DFT results

We ran PBEsol+SOC on a neutral Al vacancy in FeAl2 (space group Fddd) (48-atom cell) (remark: doubtful: the moment doesn't fit the electron count, so bands are partly filled on this k-mesh) and found that its net spin moment of the cell is 2.772 μB, its largest spin moment on one atom is 1.138 μB and its largest orbital moment on one atom, in size is 0.041 μB.
When a neutral O vacancy in Ba2ScIrO6 (space group Fm-3m) (relative to the pure elements, supercell of 30 atoms) is calculated with SevenNet-l3i5 (machine-learned potential), the defect formation energy is 3.2 eV.
When a neutral Al vacancy (site 4 of 4) in GaAl4B3N8 (space group Cm) (cell size N_atoms = 32) is calculated with hybrid DFT (HSE06), the calculated widest gap near the Fermi level is 2.510 eV, the calculated gap between filled and empty levels is 0.708 eV, the net spin moment of the cell is 3 μB and the largest spin moment on one atom is 0.606 μB.
When an As-on-Si substitution in Nb4AlSiC2 (space group P-6m2) (1 of 4 replaced) is calculated with BEEF-vdW, the density of states within about 0.4 eV of the Fermi level is 0.379 states/eV per atom.
We ran hybrid DFT (HSE06) on CsPbI2Br (space group Cmc21) and found that its calculated band gap is 3.1 eV.
We ran HISS on a neutral Au vacancy (next to 8 Au and 6 Mg) in Mg2Au4Sn (space group C2/m) (cell size N_atoms = 42) and found that its density of states within about 0.4 eV of the Fermi level is 0.244 states/eV per atom.
We ran hybrid DFT (HSE06) on a Zn-on-Cu substitution (next to 2 Ag and 10 Cu) in NiAg2Cu5 (space group Pmmm) (1 of 20 replaced) and found that its density of states within about 0.4 eV of the Fermi level is 0.255 states/eV per atom.
Experimentally, MgGeO3 (Pbca) has an optical gap of 5.68 eV (polycrystal, 295 K, diffuse reflectance). When post-perovskite MgGeO3 (space group Cmcm) is calculated with revPBE0, the calculated widest gap near the Fermi level is 5.542 eV and the calculated gap between filled and empty levels is 5.542 eV.